DFT results

## MoRe3S4Te4 in R3m
DFT-r2SCAN results
remark: doubtful: it includes the strain energy of another functional's geometry
enthalpy of formation: -0.54 eV atom⁻¹

## Na2SnWO6 in R-3
LAK results
enthalpy of formation: -2.24 eV atom⁻¹

## AlGa5NSb5 in Cm
RPBE results
electronic DOS in a window of about ±0.4 eV centered on the Fermi energy: 0.187 states/eV per atom

## ScGe2SbTe5 in P3m1, biaxial ε∥ = -0.75%, (0001) plane
DFT-PBE results
directionally averaged hole effective mass (harmonic mean): 0.133 mₑ

## CuGaO2 in P4/mmm
DFT-PBE results
ρ: 6.578 g/cc
average nearest-neighbor distance: 2.065 Å
a: 3.178 Å
unit cell dimension c: 4.130 Å
mean bond length between the Cu site and its 6 nearest neighbours: 2.187 Å
experiment: CuGaO2 (R-3m): density = 6.034 g/cm³ (X-ray)

## HfNi3PtSi in P3m1
DFT-PBEsol results
ρ: 12.07 g/cc
average nearest-neighbor distance: 2.407 Å
a: 4.205 Å
unit cell dimension c: 10.38 Å
average distance from the Hf site to the atoms in its nearest-neighbour shell: 2.622 Å

## ordered Hf0.75Zr0.25Mo2 in R3m, biaxial ε∥ = +0.8%, (0001) plane
PET-OMAD-S (machine-learned potential) results
average volume per atom: 17.7 Å3/atom

## TiSiO4 in Cmmm, -1% uniaxial strain along [001]
DFT (LDA) results
ΔE vs. the undeformed cell: 1.369 meV per atom
tension-positive uniaxial stress: -4.974 GPa

## ordered MnS0.5Te0.5 in R-3m
DFT-r2SCAN results
remark: not the ground state
electronic DOS in a window of about ±0.2 eV centered on the Fermi energy: 0.412 states/eV per atom
mean carrier speed at the Fermi energy: 4.554 10⁵ m/s
spin polarization near the Fermi level: -3.94 %
largest local magnetic moment (spin contribution): 4.325 μ_B

## Ge2Bi2Te5 in Cm, biaxial ε∥ = -0.8%, (001) plane
DFT-PBE results
ΔE vs. the undeformed cell: 1.221 meV per atom
average in-plane normal stress (+ tensile, − compressive): -0.660 GPa

## half-Heusler hafnium nickel tin in F-43m, -4.5% [111] uniaxial strain, lateral dimensions fixed
GW (G₀W₀@PBEsol) results
computed minimum direct energy gap: 1.583 eV

## Ag3IBr2 in P-3m1
SevenNet-0 (machine-learned potential) results
remark: without LO-TO splitting
highest-frequency Γ mode without LO–TO splitting: 112 cm⁻¹

## Au3CsO2 in P-3m1, biaxial ε∥ = -0.75%, (10-10) plane
vdW-DF-cx results
remark: doubtful: it relaxed to a cell whose proportions differ from the given one's by over 8%
directionally averaged hole effective mass (harmonic mean): 0.444 mₑ
ΔE vs. the undeformed cell: 0.316 meV per atom
average in-plane normal stress (+ tensile, − compressive): -0.317 GPa

## InPS4 in I-4, at 4 GPa
HSE06@PBE results
computed minimum direct energy gap: 3.472 eV
experiment: InPS4 (I-4) at ambient pressure: band gap = 3.44 eV

## Sn2CuAu in P-3m1, uniaxial [1-100] strain of -0.75%
DFT-PBE results
ΔE vs. the undeformed cell: 0.101 meV per atom
tension-positive uniaxial stress: -0.248 GPa

## Cs2K2Mn3O5 in P-1
PBE+U results
enthalpy of formation: -1.68 eV atom⁻¹

## Na2ZnSnO4 in C2/m
DFT-PBEsol results
a: 10.91 Å
b: 3.143 Å
unit cell dimension c: 5.433 Å
ρ: 5.316 g/cc
average nearest-neighbor distance: 2.166 Å

## Sn2AlAuO6 in Pmm2, pressure: 5 GPa
DFT-PBE results
remark: doubtful
electronic DOS in a window of about ±0.2 eV centered on the Fermi energy: 0.170 states/eV per atom

## Al3NiAg in R3m
EAM (force field) results
elastic constant C44: 30.85 GPa
Voigt-Reuss-Hill Poisson ratio ν_VRH: 0.344
polycrystalline longitudinal elastic wave velocity vl: 5.220 km/s
transverse elastic wave velocity in the polycrystal: 2.543 km/s
θD from elastic constants: 339.5 K

## molybdenum (Mo)
DFT-PBE results
average volume per atom: 15.8 Å3/atom
experiment: volume = 15.57 Å³/atom (diffraction)

## antifluorite Rb2S in Fm-3m, -3% biaxial strain in the (001) plane
DFT-PBE results
average volume per atom: 38.0 Å3/atom
experiment: unstrained Rb2S (Fm-3m): volume = 37.31 Å³/atom (diffraction)

## HfMoZr2S8 in C2/m
DFT-PBE results
enthalpy of formation: -1.25 eV atom⁻¹

## beta-indium monoselenide
PBE+D3(BJ) results
average volume per atom: 29.4 Å3/atom

## ordered Sc0.5In0.5N in R-3m, uniaxial [1-100] strain of +2.4%
PET-MAD-S 1.6+D3(BJ) (machine-learned potential) results
average volume per atom: 11.9 Å3/atom